[DFT-r2SCAN] ZnLa (space group R-3m): mean atomic volume = 26.4 Å^3/atom; vs experiment: ZnLa (Pm-3m): volume 26.37 Å³/atom (diffraction)
[r2SCAN+D3(BJ)] Rb2VCl3F (space group Immm), +2.4% uniaxial strain along [001] (remark: not the ground state): mean atomic volume = 25.1 Å^3/atom
[PET-OMAD-S (machine-learned potential)] LaCoGe3 (space group I4mm): mean atomic volume = 18.0 Å^3/atom; vs experiment: volume 18.67 Å³/atom (diffraction)
[PET-OMAD-S (machine-learned potential)] BaCaAu2As2 (space group C2/m): mean atomic volume = 24.1 Å^3/atom
[r2SCAN+SOC] Zr3Li (space group P63/mmc): mean atomic volume = 21.3 Å^3/atom
[DFT (LDA)] NbHfPb2O6 (space group R3m): mean atomic volume = 13.2 Å^3/atom
[DFT-HSE06] K2H2TeS (space group Cm): mean atomic volume = 26.0 Å^3/atom
[DFT-r2SCAN] GaGe (space group Cmc21): mean atomic volume = 21.3 Å^3/atom
[rVV10] rhombohedral diantimony tritelluride, -0.8% uniaxial strain along [1-100]: mean atomic volume = 34.0 Å^3/atom; vs experiment: unstrained Sb2Te3 (R-3m): volume 31.97 Å³/atom (302 K, diffraction)
[DFT-r2SCAN] Ga2InP3 (space group I-4m2): mean atomic volume = 22.0 Å^3/atom
[DFT (LDA)] Hf3CN2 (space group P-3m1): mean atomic volume = 11.4 Å^3/atom
[DFT-PBEsol] Cr2Ti2C3 (space group C2/m): mean atomic volume = 10.2 Å^3/atom
[DFT-HSE06] LaRhH6 (space group R-3m): mean atomic volume = 9.2 Å^3/atom
[DFT-HSE06] PtTe (space group P63/mmc): mean atomic volume = 21.6 Å^3/atom; vs experiment: volume 19.93 Å³/atom (diffraction)
[DFT-PBEsol] MgBa3O (space group Pm-3m): mean atomic volume = 33.2 Å^3/atom
[DFT-PBEsol] β-gallium sesquioxide (space group C2/m), -0.8% uniaxial strain along [100]: mean atomic volume = 10.5 Å^3/atom; vs experiment: unstrained Ga2O3 (C2/m): volume 10.44 Å³/atom (273 K, diffraction)
[DFT-PBEsol] HfPd2Pt (space group P4/mmm): mean atomic volume = 15.6 Å^3/atom
[DFT-PBEsol] CuAu-ordered CGSe: mean atomic volume = 21.5 Å^3/atom; vs experiment: CuGaSe2 (I-42d): volume 21.76 Å³/atom (293 K, diffraction)
[DFT-HSE06] Sn3ScLu2O6 (space group C2/m): mean atomic volume = 16.0 Å^3/atom
[rev-vdW-DF2] Al4GaP2As3 (space group I-4m2), +0.75% uniaxial strain along [110]: mean atomic volume = 22.2 Å^3/atom
[SevenNet-l3i5 (machine-learned potential)] ordered Sc0.75In0.25N (space group Cmmm): mean atomic volume = 12.0 Å^3/atom
[DFT-PBEsol] Sr2RuAlO6 (space group Fm-3m), +1% biaxial strain in the (001) plane (remark: not the ground state): mean atomic volume = 11.4 Å^3/atom
[DFT-r2SCAN] Pb2Cu2ScCa (space group P-3m1), +0.5% biaxial strain in the (0001) plane: mean atomic volume = 22.3 Å^3/atom
[DFT-PBEsol] Al2SSe2 (space group Cc) (remark: doubtful: two programs disagree under PBEsol): mean atomic volume = 23.6 Å^3/atom
[PET-OMAD-S (machine-learned potential)] ordered HgS0.8Se0.2 (space group I-4): mean atomic volume = 26.0 Å^3/atom
[PET-OMAD-S (machine-learned potential)] Ni2TaMg (space group P4/mmm): mean atomic volume = 14.5 Å^3/atom
[r2SCAN+rVV10] PbClI (space group P3m1): mean atomic volume = 36.1 Å^3/atom
[r2SCAN+D3(BJ)-ATM] ordered In0.2Ga0.8P (space group Imm2): mean atomic volume = 21.0 Å^3/atom
[DFT-PBEsol] AlZnMgCa (space group F-43m), at 3 GPa: mean atomic volume = 19.4 Å^3/atom
[DFT-r2SCAN] AlAuSc2 (space group P4/mmm): mean atomic volume = 19.5 Å^3/atom
[DFT-HSE06] Bi4PtPd3La4 (space group P-43m): mean atomic volume = 27.5 Å^3/atom
[DFT-r2SCAN] Al3Ga2O8 (space group C2/m): mean atomic volume = 9.7 Å^3/atom